Calculated properties

- trigonal CGePb₂ (space group No. 156): DFT (PBE) (remark: without LO-TO splitting) highest phonon wavenumber at q = 0 (without LO–TO splitting) 418 cm-1
- tetragonal FePt₃ (space group No. 123), +0.75% biaxial strain in the (001) plane: DFT (PBE) magnetic moment per atom 0.00 μ_B/atom; vs lab value: unstrained FePt3 (disordered, Fm-3m): saturation moment per atom 1 μB (disordered by plastic deformation, 24.9 at.% Fe)
- tetragonal AsW (space group No. 109): DFT-LDA lowest zone-center optical phonon frequency (negative if imaginary) 104.1 cm-1
- Ni2OS (space group P-6m2), at 10 GPa: r2SCAN meta-GGA (remark: doubtful) mean Fermi speed 2.634 10⁵ m/s
- rhombohedral CaGa₂P₂ (space group No. 166), on the lattice of CaGa2As2: SCAN (remark: doubtful: the gap is so narrow that the bands may be crossed or inverted) calculated lowest direct bandgap 0.106 eV
- tetragonal Al₂Ni₃ (space group No. 123), +1.5% biaxial strain in the (001) plane: PET-OMat-S (machine-learned potential) V/N 11.9 Å^3/atom
- monoclinic Al₃In₂N₈Sc₃ (space group No. 8), +1.5% biaxial strain in the (010) plane: PET-OMat-S (machine-learned potential) E_strained − E_unstrained 4.307 meV/atom, average in-plane stress (tensile positive) 4.016 GPa
- monoclinic GeO₈Si₂Zr (space group No. 12), +2.4% biaxial strain in the (001) plane: rigid-ion Morse (force field) E_strained − E_unstrained 15.41 meV/atom, average in-plane stress (tensile positive) 10.31 GPa
- ZrWC (space group Ima2): r2SCAN+rVV10 calculated VBM–CBM gap 0.00 eV
- alpha-B₂Mo (space group No. 191): PET-OMat-S (machine-learned potential) V/N 8.8 Å^3/atom; vs lab value: volume 8.27 Å³/atom (diffraction)
- monoclinic AlGa₆InP₈ (space group No. 6), +0.8% uniaxial strain along [010]: DFT (PBE) effective mass of electrons 0.12 m₀
- Ni2Ge (space group P63/mmc), at 5 GPa: DFT-LDA V/N 10.8 Å^3/atom
- ReMoO6 (space group P4/mmm): r2SCAN meta-GGA DOS near EF (about ±0.2 eV) 0.159 states/eV per atom
- trigonal AsB₃NSb (space group No. 156): DFT (PBEsol) formation energy from the elements 0.46 eV atom⁻¹
- rock-salt CaTe (space group Fm-3m), +1% uniaxial strain along [001]: r2SCAN meta-GGA V/N 32.8 Å^3/atom; vs lab value: unstrained CaTe (Fm-3m): volume 31.93 Å³/atom (diffraction)
- tetragonal As₂Fe₂Sr (space group No. 139): DFT-LDA (remark: doubtful: it includes the strain energy of another functional's geometry) formation energy from the elements -0.66 eV atom⁻¹